r2SCAN predicts that PbCd3S4 (R3m) has a calculated E_g^dir of 1.894 eV.
HSE06@PBE gives Cs2Ge2Cl3Br3 (#115) (cell parameters taken from Cs2Sn2Cl3Br3) a calculated E_g^dir of 2.191 eV.
GW (G0W0 from PBE) gives rubidium chloride (#225) (cell parameters taken from KCl) a calculated E_g^dir of 8.152 eV. Experimentally, unstrained RbCl (Fm-3m) has a band gap of 8.3 eV.
GLLB-SC gives wurtzite CdS (P63mc) (-0.8% uniaxial strain along [11-20]) a calculated E_g^dir of 2.433 eV. As measured, unstrained CdS (hexagonal, P63mc) has a band gap of 2.42 eV.
HSE06 predicts that B20 iron monosilicide ((111) biaxial strain, ε = -0.5%) (remark: doubtful: the step to a band edge, which was taken from another method's bands, may not hold here) has a calculated E_g^dir of 1.436 eV. Measurements on unstrained FeSi (cubic FeSi (B20), P213) find a smallest direct gap of 0.07 eV (single crystal, 7 K, spectroscopic ellipsometry).
PBEsol predicts that Hf2Si3C5 (#156) ((11-20) biaxial strain, ε = +1%) has a calculated E_g^dir of 1.203 eV.
HSE06@PBE gives MgZn3O4 (#156) ((0001) biaxial strain, ε = -1%) a calculated E_g^dir of 2.994 eV. In experiments on Mg0.25Zn0.75O (alloy, wurtzite, P63mc), the band gap is 3.8 eV (film, 300 K, optical absorption).
PBEsol gives InGaO3 (R32) (-2.25% biaxial strain in the (10-10) plane, other dimensions held) a calculated E_g^dir of 1.828 eV. As measured, unstrained InGaO3 (β-Ga2O3 type, C2/m) has a band gap of 3.3 eV (approximate).
LDA gives cubic gallium(III) nitride ((110) biaxial strain, ε = +1.2%) a calculated E_g^dir of 1.583 eV. When unstrained GaN (zincblende, F-43m) is measured, the band gap is 3.3 eV (0 K, direct).
HSE06@PBE predicts that an ultrathin sheet of zirconium chloronitride (biaxial strain ε_∥ = +2.4%) has a calculated E_g^dir of 2.916 eV.
HSE06@PBE gives Zn2SnSiO6 (P21/c) a calculated E_g^dir of 4.109 eV.
GW (G0W0 from PBEsol) gives hexagonal trilithium phosphide ((0001) biaxial strain, ε = +3%) a calculated E_g^dir of 2.952 eV.
PBE gives SnZrGe2Si2N8 (#6) ((010)-plane biaxial strain: +3%, cell clamped out of plane) a calculated E_g^dir of 1.351 eV.
HSE06@PBE gives sodium metaphosphate (#160) (cell parameters taken from AgPO3) a calculated E_g^dir of 4.986 eV.
TPSS predicts that Na2PtO2 (#71) ((001) biaxial strain, ε = +2.4%) has a calculated E_g^dir of 1.796 eV.
HSE06@PBE predicts that K4ZnBiAs (#160) ((10-10)-plane biaxial strain: +1%, cell clamped out of plane) has a calculated E_g^dir of 0.934 eV.
HSE06 gives strontium zirconium oxide (#38) a calculated E_g^dir of 5.367 eV.
LDA gives SnGe7Se8 (#8) ((001) biaxial strain, ε = +2.4%) a calculated E_g^dir of 0.719 eV.
PBE0@PBE predicts that Ge2COS (Cc) (+0.75% biaxial strain in the (001) plane) has a calculated E_g^dir of 3.232 eV.
r2SCAN gives BaSrZrPbO6 (#47) a calculated E_g^dir of 2.518 eV.
PBE gives SrCaC2O6 (Pmc21) (+1.5% biaxial strain in the (001) plane) a calculated E_g^dir of 4.810 eV.
HSE03 predicts that Al4P3As (#160) ([1-100], [0001] shear strain component = +2.25%) has a calculated E_g^dir of 2.741 eV.
rev-vdW-DF2 gives Sn6SSe5 (#38) a calculated E_g^dir of 0.200 eV.
SCAN predicts that an ultrathin sheet of WMoSe4 (ε_yy = +2.25%, other strain components zero, y in-plane and ⊥ shortest lattice vector) has a calculated E_g^dir of 1.450 eV.
PBE0@PBE gives SnSi5 (#44) (pressure: 1 GPa) a calculated E_g^dir of 1.753 eV.
PW91 gives BaPbTi2O6 (#25) a calculated E_g^dir of 2.097 eV.
PBEsol gives cubic aluminium arsenide (pressure: 4 GPa) a calculated E_g^dir of 2.287 eV. Measurements on AlAs (zincblende, F-43m) at ambient pressure find a smallest direct gap of 3.02 eV (300 K, earlier measurement quoted from literature).
LDA gives SnSi2O6 (#21) a calculated E_g^dir of 3.108 eV.
HSE06@PBE predicts that InAlGa2O6 (Cm) has a calculated E_g^dir of 4.051 eV.
r2SCAN gives NbW2ReS8 (#25) (uniaxial strain ε = +1.6% along [001]) a calculated E_g^dir of 1.463 eV.
PBE+D3 predicts that In5GaSe5S (#156) (uniaxial strain ∥ [1-100]: +3%, transverse dimensions constant) (remark: doubtful: the gap is so narrow that the bands may be crossed or inverted) has a calculated E_g^dir of 0.095 eV.
SCAN gives yttrium orthoniobate (#115) a calculated E_g^dir of 2.377 eV. In experiments on YNbO4 (monoclinic fergusonite, C2/c), the band gap is 4.56 eV (powder, 300 K, diffuse reflectance).